paraguanajuatite (Bi₂Se₃), Al-on-Bi substitution, 1 in every 14 substituted by r²SCAN0 → computed largest Eg near the Fermi energy 1.877 eV, computed HOMO-LUMO gap 1.877 eV [experiment: undoped Bi2Se3 (tetradymite type, R-3m): band gap = 0.28 eV]
O8Si2SnZn2 (C2/m, no. 12) by HISS → computed largest Eg near the Fermi energy 4.584 eV, computed HOMO-LUMO gap 4.584 eV
cesium magnesium iodide (CsMgI3) (P63/mmc, no. 194) by HSE06 → computed largest Eg near the Fermi energy 4.150 eV, computed HOMO-LUMO gap 4.150 eV [experiment: band gap = 4.8 eV (CsNiCl3 type, approximate value)]
β-MoSi2 (P6222) by N12-SX → computed largest Eg near the Fermi energy 0.507 eV, computed HOMO-LUMO gap 0.507 eV
AlInN4ScY (P2/m, no. 10) by HSE06 → computed largest Eg near the Fermi energy 2.569 eV, computed HOMO-LUMO gap 2.569 eV
Sr2CoReO6 (P21/c), neutral Re vacancy, 40-atom cell by HSEsol (remark: not the ground state) → computed largest Eg near the Fermi energy 0.903 eV, computed HOMO-LUMO gap 0.505 eV, total spin moment ms of the cell 11 μB, largest atomic spin magnetic moment 2.914 μB
F4MgO4V3 (Pm, no. 6), neutral oxygen vacancy (Vac_{O}) (site 3 of 4), supercell of 24 atoms by HSE06 → computed largest Eg near the Fermi energy 0.990 eV, computed HOMO-LUMO gap 0.990 eV, total spin moment ms of the cell 12 μB, largest atomic spin magnetic moment 2.099 μB
FrScSe2 (P63/mmc, no. 194), cesium atom occupying a francium lattice site (Cs_{Fr}), on 1 of 8 sublattice sites by HISS → computed largest Eg near the Fermi energy 2.636 eV, computed HOMO-LUMO gap 2.636 eV
CdCu2GeS2Se2 (C2, no. 5), gallium atom occupying a cadmium lattice site (Ga_{Cd}), on 1 of 4 sublattice sites by HSE06 → computed largest Eg near the Fermi energy 0.726 eV, computed HOMO-LUMO gap 0.000 eV
SrThBr6, I substituting for Br (next to 2 Th) in a sheet, 1 in 24 by N12 → computed largest Eg near the Fermi energy 2.014 eV, computed HOMO-LUMO gap 2.014 eV
Cd4Hg2Se5Te (P3m1), neutral H interstitial, 48-atom cell by HSE06 → computed largest Eg near the Fermi energy 0.492 eV, computed HOMO-LUMO gap 0.000 eV
beta-gallium oxide (C2/m, no. 12), phosphorus atom occupying a gallium lattice site (P_{Ga}) (6-fold site), on 1 of 16 sublattice sites by r²SCAN+rVV10 → computed largest Eg near the Fermi energy 1.591 eV, computed HOMO-LUMO gap 1.370 eV [experiment: undoped Ga2O3 (beta, monoclinic, C2/m): band gap = 4.6 eV (powder, 300 K, diffuse reflectance)]
CsKZnSn (Ama2) by HSE06 → computed largest Eg near the Fermi energy 0.988 eV, computed HOMO-LUMO gap 0.988 eV
Cd3SSe2 (P3m1, no. 156) by HSE06 → computed largest Eg near the Fermi energy 1.560 eV, computed HOMO-LUMO gap 1.560 eV
AlPS2Se2 (P222, no. 16), germanium atom occupying a phosphorus lattice site (Ge_{P}) (next to 4 Se), on 1 of 4 sublattice sites by HSE06+D3(BJ) → computed largest Eg near the Fermi energy 2.448 eV, computed HOMO-LUMO gap 0.000 eV
GaInSe2 (P-6m2, no. 187) by HISS → computed largest Eg near the Fermi energy 1.588 eV, computed HOMO-LUMO gap 1.588 eV
Pb5S3Se2 (C2/m) by HSE06 → computed largest Eg near the Fermi energy 0.824 eV, computed HOMO-LUMO gap 0.824 eV
MgS2Zn (Pna21, no. 33), iodine atom occupying a sulfur lattice site (I_{S}) (site 2 of 2), on 1 of 16 sublattice sites by HSE06 → computed largest Eg near the Fermi energy 3.789 eV, computed HOMO-LUMO gap 0.000 eV
InLiO6Si2 clinopyroxene by PBEsol → computed largest Eg near the Fermi energy 3.792 eV, computed HOMO-LUMO gap 3.792 eV
Mo4S4Se6W, arsenic atom occupying a sulfur lattice site (As_{S}) (site 4 of 4) in a sheet, As doping level: 25% by r2SCAN → computed largest Eg near the Fermi energy 1.092 eV, computed HOMO-LUMO gap 0.000 eV
Mg2S5Zn3 (I-4m2, no. 119), neutral interstitial oxygen atom (O_{i}), supercell of 50 atoms by PBE0-1/3 → computed largest Eg near the Fermi energy 4.969 eV, computed HOMO-LUMO gap 4.969 eV
NiAs-type MgTe (P63/mmc), Be substituting for Mg, 5.56% Be by DD-r²SCANH → computed largest Eg near the Fermi energy 1.880 eV, computed HOMO-LUMO gap 1.880 eV [experiment: undoped MgTe (phase not stated): band gap = 3.5 eV (approximate value)]
Y3Sc2GaN6 (Cm) by r²SCAN+SOC → computed largest Eg near the Fermi energy 1.103 eV, computed HOMO-LUMO gap 1.103 eV
AsGa4InP4 (Imm2, no. 44), tin atom occupying a gallium lattice site (Sn_{Ga}) (site 3 of 4), on 1 of 12 sublattice sites by HSE06 → computed largest Eg near the Fermi energy 1.476 eV, computed HOMO-LUMO gap 0.000 eV
zinc-blende ZnS (F-43m, no. 216) by vdW-DF-C09 → computed largest Eg near the Fermi energy 2.294 eV, computed HOMO-LUMO gap 2.294 eV [experiment: band gap = 3.54 eV (zincblende, 300 K, direct)]
barium nickelate (BaNiO3) (P63mc, no. 186), iridium atom occupying a nickel lattice site (Ir_{Ni}), on 1 of 6 sublattice sites by HSE06 (remark: doubtful) → computed largest Eg near the Fermi energy 1.839 eV
Bi2F12Zn, neutral fluorine vacancy (V_{F}) (site 3 of 6) in a sheet, supercell of 30 atoms by r2SCAN → computed largest Eg near the Fermi energy 4.110 eV, computed HOMO-LUMO gap 0.081 eV
Ba3Bi4Sc2 (C2/m, no. 12) by r²SCAN0 → computed largest Eg near the Fermi energy 1.853 eV, computed HOMO-LUMO gap 1.853 eV
AsBiSe3 (R3m, no. 160), nickel atom occupying an arsenic lattice site (Ni_{As}), on 1 of 7 sublattice sites by PBE0 (remark: doubtful: the moment doesn't fit the electron count, so bands are partly filled on this k-mesh) → computed largest Eg near the Fermi energy 1.206 eV, computed HOMO-LUMO gap 0.000 eV, total spin moment ms of the cell 1.5 μB, largest atomic spin magnetic moment 1.480 μB
GaIn3Se4 (R3m, no. 160), zinc atom occupying an indium lattice site (Zn_{In}) (site 2 of 3), on 1 of 12 sublattice sites by HSE06+D3(BJ) → computed largest Eg near the Fermi energy 0.798 eV, computed HOMO-LUMO gap 0.000 eV
VMoO5 (P4/n), Fe substituting for V, 1 in 4 by N12 (remark: doubtful: the moment doesn't fit the electron count, so bands are partly filled on this k-mesh) → computed largest Eg near the Fermi energy 0.242 eV, computed HOMO-LUMO gap 0.000 eV [experiment: undoped VMoO5 (P4/n): band gap = 1.6 eV (photoacoustic spectroscopy)]
F5ScSn (C2/c, no. 15), neutral tin vacancy (V_{Sn}), supercell of 28 atoms by HISS → computed largest Eg near the Fermi energy 4.427 eV, computed HOMO-LUMO gap 4.427 eV